First-principles data

compound, space group, case, theory, result, measured
silver aluminium selenide(101) slab, "P42/m, no. 84", 4.3-Å-thick slab, hybrid DFT (HSE06), theoretical smallest direct gap 3.274 eV, bulk AgAlSe2 (I-42d): band gap 2.5 eV
Al4 Fe1 Mn3, "P4/mmm, no. 123", "substitutional nickel on the iron site (Ni(Fe)), substitution level 1/4", DFT (PBEsol), density of states within about 0.4 eV of the Fermi level 0.719 states/eV per atom; largest spin moment on one atom 2.276 μB, -
At2 Bi3 Li1 O4(110) slab, "Amm2, no. 38", 4.0-Å-thick slab, DFT (r2SCAN), ionization energy 5.2 eV, -
Nb2W3MoC6, Pmm2, "neutral W vacancy (site 3 of 3), 48-atom cell, from the pure elements", DFT (PBEsol), formation energy 5.9 eV, -